compound	space group	system	functional	V/N [A^3/atom]	observed
monoclinic HfV3O8 (hafnium vanadium oxide)	Pm	-	SevenNet-l3i5 (machine-learned potential)	17.8	-
rhombohedral RhPt intermetallic	R-3m	(0001) biaxial strain, ε = +0.8%	r2SCAN	14.7	-
Nb3Mo3Co7	R3m	-	LDA	12.4	-
BiSb3Te6	R3m	-1% biaxial strain in the (0001) plane	SevenNet-0+D3(BJ) (machine-learned potential)	31.6	-
orthorhombic TiSnSe4 (titanium tin selenide)	Imma	(001) biaxial strain, ε = -2.25%	PBEsol	23.4	-
pyrite-type ruthenium(IV) sulfide	-	-	AM05	14.6	volume = 14.72 Å³/atom (diffraction)
monoclinic ordered Ge0.625Si0.375	Cm	+3% uniaxial strain parallel to [100]	Tersoff (force field)	22.0	-
TiVSi4	Amm2	-	PET-MAD-S 1.6 (machine-learned potential)	13.4	-